First-principles data

AlBPSb in No. 156
functional: DFT (PBEsol)
E_f: -0.05 eV/atom

ordered Cd₀.₅Zn₀.₅S in No. 156
functional: PET-MAD-S 1.6 (machine-learned potential)
E_f: -0.89 eV/atom

Ga₂NP in No. 26
functional: DFT (PBE)
E_f: -0.29 eV/atom

TiWRuAg in P4mm
functional: DFT (PBE)
remark: doubtful: it includes the strain energy of another functional's geometry
E_f: 0.04 eV/atom

TiTaSi2 in P4/mmm
functional: LAK
remark: doubtful: it includes the strain energy of another functional's geometry
E_f: -0.20 eV/atom

Ni-In compound NiIn₂ in No. 140
functional: DFT-LDA
E_f: -0.18 eV/atom

Ru-Ir compound RuIr in No. 164
functional: DFT-LDA
E_f: -0.02 eV/atom

Al4PN3 in R3m
functional: PET-OMat-S (machine-learned potential)
E_f: -1.01 eV/atom

GaBAs₂ in No. 160
functional: MACE-MPA-0+D3(BJ) (machine-learned potential)
E_f: 0.09 eV/atom

WVN (tungsten vanadium nitride) in No. 129
functional: DFT (PBE)
E_f: -0.34 eV/atom

Ni3Sc2S2 in R-3m
functional: r2SCAN meta-GGA
E_f: -0.86 eV/atom

TiSi₂C₃ in No. 119
functional: DFT (PBE)
remark: doubtful: it includes the strain energy of another functional's geometry
E_f: -0.12 eV/atom

HfZrTiN3 in I4mm
functional: r²SCAN+SOC
remark: doubtful: it includes the strain energy of another functional's geometry
E_f: -1.90 eV/atom

Zr₂TaWN₂ (zirconium tantalum tungsten nitride) in No. 99
functional: r2SCAN meta-GGA
E_f: -0.54 eV/atom

BN in P-6m2, started as P-6m2
functional: rev-vdW-DF2
E_f: -1.35 eV/atom
experiment: BN (hexagonal, P63/mmc): formation enthalpy = -60.7 kcal/mol (298 K, combustion calorimetry)

HfZr2CN2 in I4mm
functional: DFT (PBEsol)
E_f: -1.67 eV/atom

D022-TiGa3 in I4/mmm
functional: LAK
remark: doubtful: it includes the strain energy of another functional's geometry
E_f: -0.35 eV/atom

LaRh₃B₂ (lanthanum rhodium boride) in No. 191
functional: DFT (PBE)
E_f: -0.65 eV/atom

epsilon-ZrH2 in I4/mmm
functional: DFT (PBEsol)
E_f: -0.67 eV/atom
experiment: formation enthalpy = -166.1 kJ/mol (298 K)

In-W compound In₃W in No. 225
functional: DFT (PBEsol)
E_f: 0.88 eV/atom

LaIr₃B₂ (lanthanum iridium boride) in No. 191
functional: DFT (PBE)
E_f: -0.62 eV/atom

In₂PN in No. 115
functional: DFT (PBEsol)
E_f: 0.03 eV/atom

Y-Tl-Ag compound Y₂TlAg in No. 225
functional: DFT (PBEsol)
E_f: -0.42 eV/atom

famatinite-type InGa3P4 in I-42m
functional: PET-OMAD-S (machine-learned potential)
E_f: -0.34 eV/atom

MoSiAs in No. 129
functional: PET-MAD-S 1.6 (machine-learned potential)
E_f: -0.30 eV/atom

vacancy-ordered double perovskite Cs2TeCl6 in Fm-3m
functional: r2SCAN meta-GGA
E_f: -1.52 eV/atom

GaAlAs2 in R-3m
functional: DFT-LDA
E_f: -0.15 eV/atom

8H-carborundum, started as P63mc (form 1)
functional: r2SCAN meta-GGA
remark: doubtful: it includes the strain energy of another functional's geometry
E_f: -0.36 eV/atom
experiment: SiC (phase not stated): formation enthalpy = -65.3 kJ/mol (298 K)

antiperovskite Sc₃InC
functional: rev-vdW-DF2
E_f: -0.75 eV/atom

Zr₂HfC₃ (zirconium hafnium carbide) in No. 164
functional: r2SCAN meta-GGA
E_f: -1.09 eV/atom

cubic niobium-three-tin
functional: r2SCAN meta-GGA
E_f: -0.22 eV/atom
experiment: NbSn0.3333 (alloy, Pm-3n): formation enthalpy = -21.59 kJ/mol, or -0.1678 eV/atom (298 K, Knudsen effusion mass spectrometry at high temperature)

MgCu2-type YPt₂
functional: LDA+SOC
remark: doubtful: it includes the strain energy of another functional's geometry
E_f: -1.10 eV/atom